Simulation summary

Calculations on a two-dimensional crystal of I3La (space group R-3) (1 monolayer) with vdW-DF-cx yield an ionization energy of 6.75 eV. With PBE, we obtain for the (100) Al2As3Ga surface (space group I-4m2) (8.1 Å thick) an ionization energy of 5.24 eV. In the lab, F2Sr (Fm-3m) shows an ionisation energy of 10.96 eV (printed as work function, counted from valence band top). With LDA, we obtain for the (010) orthorhombic F2Sr surface (5.7 Å thick) an ionization energy of 7.76 eV. In the lab, AlAs (F-43m) shows an ionisation energy of 6 eV. Calculations on the (110) B3 AlAs surface (16.2 Å thick) with PBEsol+D3 yield an ionization energy of 5.26 eV. With PBE, we obtain for a (010) slab of HfO4Zr (film thickness ~10 Å, plane indexed on the ordered lattice, Se replacing the outermost O atoms) an ionization energy of 6.45 eV. Calculations on the (001) O3SiZn surface (space group C2/m) (16.6 Å thick) with PBEsol yield an ionization energy of 7.66 eV. Measurements on SnS2 (P-3m1) find an ionisation energy of 6.44 eV (single crystal, 300 K, slight surface contamination, possible band bending, XPS). With revPBE+D3(BJ), we obtain for a sheet of 2H-SnS2 (space group P-3m1) (2 layers) an ionization energy of 6.55 eV. Calculations on the (11-20) wurtzite BP surface (4.7 Å thick) with RPBE yield an ionization energy of 5.70 eV. Calculations on a two-dimensional crystal of In2SeTe (space group Cm) (2 ML) with HSE06@PBE yield an ionization energy of 5.65 eV. As measured, Sb2Se3 (orthorhombic, Pbnm setting, Pnma) has an ionisation energy of 5.13 eV ((100) face, XPS valence band edge and secondary electron cut-off). Calculations on a sheet of Sb2Se3 (space group Pnma) (1 layer) with PBE+D3 yield an ionization energy of 5.21 eV. Calculations on the (010) AlN4Sc3 surface (space group P2_1/m) (4.6 Å thick) with SCAN yield an ionization energy of 3.65 eV. With rSCAN, we obtain for the (110) surface of zinc-blende MgSe (space group F-43m) (6.3 Å film) an ionization energy of 6.18 eV. Calculations on the (001) rutile HfO2 surface (4.8 Å thick) with PBE yield an ionization energy of 4.76 eV. Calculations on the (11-20) InScSe3 surface (space group P6_3/mmc) (8.6 Å thick) with rev-vdW-DF2 yield an ionization energy of 5.40 eV. With HSE06, we obtain for the (11-20) AlBP2 surface (space group R3m) (8.8 Å thick) an ionization energy of 5.52 eV. With r2SCAN+D3(BJ), we obtain for the neutral point defect Vac_{S} in a sheet of GaS (supercell of 36 atoms) an ionization energy of 6.05 eV. Calculations on the (010) Al2AsP surface (space group Cm) (6.0 Å thick) with PBEsol yield an ionization energy of 5.46 eV. With LAK, we obtain for the (110) HfSiTe4 surface (space group Cmc2_1) (11.4 Å thick) an ionization energy of 4.82 eV. With HSE06@PBE, we obtain for the (010) Ge3Si2Sn surface (space group Imm2) (6.1 Å film with H-terminated surfaces) an ionization energy of 4.58 eV. When CuInSe2 (I-42d) is measured, the ionisation energy is 5.65 eV (single crystal, (011) face, photoelectron spectroscopy). Calculations on the (110) surface of chalcopyrite CuInSe2 (space group I-42d) (4.1 Å film) with LDA yield an ionization energy of 5.62 eV. With HSE06@PBE, we obtain for the neutral point defect Vac_{Se} (3-fold site) in a sheet of Sb2Se2Te (with -1.5% equibiaxial in-plane strain applied to a 35-atom cell) (remark: doubtful) an ionization energy of 5.12 eV. Calculations on the (110) surface of LaSO (space group Cmce) (8.1 Å film) with PBE yield an ionization energy of 3.79 eV. With LDA, we obtain for a two-dimensional crystal of Al3GaSSeTe2 (remark: doubtful) an ionization energy of 5.25 eV. With PBE0, we obtain for the (11-20) GaInMgO4 surface (space group R3m) (5.0 Å thick) an ionization energy of 7.11 eV. Calculations on the (010) CdHg2Se6Zn3 surface (space group Cm) (19.0 Å thick) with HSE06@PBE yield an ionization energy of 6.03 eV. With PW91, we obtain for the (100) surface of Sc5AlN6 (space group C2/m) (20.1 Å film) an ionization energy of 3.40 eV. Calculations on a (110) slab of AlP (thickness ≈ 8 Å) with r2SCAN+D4 yield an ionization energy of 6.05 eV. With PBE, we obtain for the (100) surface of ZrO2 (space group P42/nmc) (9.0 Å film) an ionization energy of 5.10 eV. With PBE+D3(BJ), we obtain for the (110) chalcopyrite AlCuTe2 surface (8.6 Å thick) an ionization energy of 5.02 eV. Calculations on the (001) surface of GeSiO4 (space group P21) (21.1 Å film) with HSE06@PBE yield an ionization energy of 9.51 eV. Calculations on a two-dimensional crystal of S6Sn2Zr with HSE06 yield an ionization energy of 7.28 eV. With r2SCAN+rVV10, we obtain for the (100) NbO4V surface (space group Imm2) (4.0 Å thick) an ionization energy of 4.74 eV.